DFT results

SevenNet-0 (machine-learned potential) run on Mo4Cr2CN5 (P3m1, No. 156), -2.4% isotropic strain within the (0001) plane finished: total energy per atom referenced to zero strain = 15.40 meV/atom, half-trace of the in-plane stress tensor (compression negative) = -11.98 GPa
SevenNet-l3i5 (machine-learned potential) run on Pd3HgCd3Sn (Pm, No. 6), -2% isotropic strain within the (100) plane finished: V/N = 18.7 Å3/atom
rev-vdW-DF2 run on Pb3SeO6 (P21/m) (remark: doubtful) finished: average Se-site bond length (4 nearest neighbors) = 1.684 Å
DFT (PBE) run on Er2Cr2Al (C2/c, No. 15) finished: a-axis lattice constant = 9.629 Å, unit-cell edge length b = 5.704 Å, c-axis lattice parameter = 7.938 Å, conventional unit-cell parameter β = 104.8 deg
PBE+D3(BJ) run on HfSn2S6 (C2/m, No. 12), at 1.5 gigapascals finished: a-axis lattice constant = 12.84 Å, unit-cell edge length b = 3.619 Å, c-axis lattice parameter = 8.535 Å, calculated density = 5.228 g/cc, average nearest-neighbor distance = 2.550 Å, shortest bond length from S to its first coordination sphere = 2.535 Å
DFT-LDA run on Sr2TiSnO6 (P4mm, No. 99), +1.5% isotropic strain within the (001) plane (remark: doubtful) finished: CBM effective mass = 2.97 m_e
MACE-MPA-0 (machine-learned potential) run on HfTa3Nb2N6 (P3m1) finished: lowest q = 0 optical phonon frequency ν_opt (minus sign if imaginary) = -62.13 1/cm
PBE+U run on RbK2VO4 (P-1, No. 2) finished: V/N = 19.6 Å3/atom
r2SCAN+rVV10 run on Sr2ZrRuO6 (I4/m), -4.5% biaxial strain in the (001) plane, other dimensions held (remark: doubtful: the average over energy may be far from the value at the Fermi level itself, and can even change the other way) finished: average DOS within approximately ±0.2 eV of the Fermi level = 0.260 states/eV per atom
DFT-LDA run on ordered In0.5Ga0.5P0.5As0.5 (P3m1, No. 156), -2.4% isotropic strain within the (0001) plane finished: lowest q = 0 optical phonon frequency ν_opt (minus sign if imaginary) = 48.97 1/cm
DFT (PBEsol) run on Ag3Sb (Pmmn, No. 59), +1% isotropic strain within the (010) plane finished: average DOS within approximately ±0.2 eV of the Fermi level = 0.230 states/eV per atom, total energy per atom referenced to zero strain = 1.440 meV/atom, half-trace of the in-plane stress tensor (compression negative) = 1.225 GPa
r2SCAN+rVV10 run on Na4RuIrO6 (C2, No. 5) (remark: doubtful: it includes the strain energy of another functional's geometry) finished: enthalpy of formation = -1.53 eV atom⁻¹
WC run on CoNiAu2Sn4 (C2/m) finished: average DOS within approximately ±0.2 eV of the Fermi level = 0.544 states/eV per atom, Voigt–Reuss–Hill shear modulus = 42.89 GPa, Young's modulus (Voigt–Reuss–Hill average) = 115.0 GPa, Poisson's ratio νH in the Hill approximation = 0.341, polycrystalline longitudinal sound velocity = 4.098 km/s, S-wave velocity of the polycrystalline material = 2.014 km/s
DFT (PBEsol) run on CsSrI3 (Pm-3m, No. 221) finished: Poisson's ratio νH in the Hill approximation = 0.307, polycrystalline longitudinal sound velocity = 2.446 km/s, S-wave velocity of the polycrystalline material = 1.292 km/s, ΘD (elastic) = 116.2 K
DFT (PBE) run on PtPdSi2 (Pmc21, No. 26), -0.75% [010] uniaxial strain finished: V/N = 15.2 Å3/atom
SevenNet-0 (machine-learned potential) run on Sr2ZrPbO6 (P4mm, No. 99) finished: lowest q = 0 optical phonon frequency ν_opt (minus sign if imaginary) = 25.57 1/cm
DFT (PBE) run on Pb2ZrTiO6 (P4mm) finished: V/N = 14.3 Å3/atom
vdW-DF2 run on MoReSe4, free-standing 2D crystal finished: vacuum work function = 4.66 eV
DFT (PBEsol) run on PbCl2 (Fm-3m) finished: calculated density = 5.568 g/cc, average nearest-neighbor distance = 2.998 Å, a-axis lattice constant = 6.922 Å, average Pb-site bond length (8 nearest neighbors) = 2.998 Å; vs experiment: PbCl2 (cotunnite, Pnma): density = 5.8 g/cm³
EAM (force field) run on fluorite-type Al2Cu (Fm-3m) finished: elastic tensor component C11 = 121.6 GPa, elastic tensor component C12 = 83.69 GPa, elastic tensor component C44 = -6.82 GPa
GFN1-xTB (tight binding) run on 1T-PtS2, -3.6% isotropic strain within the (0001) plane finished: V/N = 15.8 Å3/atom; vs experiment: unstrained PtS2 (P-3m1): volume = 18.26 Å³/atom (diffraction)
DFT (PBE) run on TaC (P-62m, No. 189), keeping the TaN lattice finished: average DOS within approximately ±0.2 eV of the Fermi level = 0.667 states/eV per atom, Drude ħω_p (rms average over x, y and z) = 3.269 eV, in-plane Drude plasma frequency = 3.270 eV, ωp ∥ c = 3.266 eV, orientation-averaged ρλ product = 10.71 10⁻¹⁶ Ω m², in-plane ρλ product = 11.46 10⁻¹⁶ Ω m²; vs experiment: unstrained TaC (Fm-3m): plasma energy = 7.9 eV (fit to optical phase data)
SevenNet-0 (machine-learned potential) run on IrPdNi2Ge4 (Pm, No. 6) finished: compression modulus = 137 GPa
PBE+D3(BJ) run on AuAlPBr (R3m, No. 160) finished: V/N = 20.1 Å3/atom
r2SCAN meta-GGA run on LuAlO3 (R-3c, No. 167) finished: V/N = 9.9 Å3/atom
PET-OMat-S+D3(BJ) (machine-learned potential) run on ordered MoS0.5Se1.5 (P-3m1, No. 164), +1.6% biaxial strain parallel to (0001), zero out-of-plane strain finished: total energy per atom referenced to zero strain = 6.972 meV/atom, half-trace of the in-plane stress tensor (compression negative) = 3.537 GPa
DFT (PBEsol) run on B3As2Sb (P3m1), -1.6% uniaxial strain along [0001] finished: a-axis lattice constant = 3.499 Å, c-axis lattice parameter = 8.427 Å, calculated density = 5.652 g/cc, average nearest-neighbor distance = 2.076 Å, shortest bond length from As to its first coordination sphere = 2.030 Å, distance from As to its farthest first-shell neighbor = 2.120 Å
DFT (PBE) run on Co6Sn4C (P63/mmc, No. 194) finished: max. atomic spin moment ms = 0.000 Bohr magnetons
MACE-MPA-0 (machine-learned potential) run on Li2PtOsO6 (R-3) finished: compression modulus = 138 GPa
r2SCAN meta-GGA run on Pb2AlNbO6 (P4/mmm, No. 123) finished: computed bandgap = 1.15 eV
DFT-LDA run on Sr2Pb2O3S (Fmm2, No. 42), +0.8% isotropic strain within the (001) plane finished: computed bandgap = 0.53 eV
rev-vdW-DF2 run on ordered Sn0.75Si0.75Ge0.5C (P3m1, No. 156), -0.5% [1-100] uniaxial strain finished: mean strain normal to the load axis = 0.135 %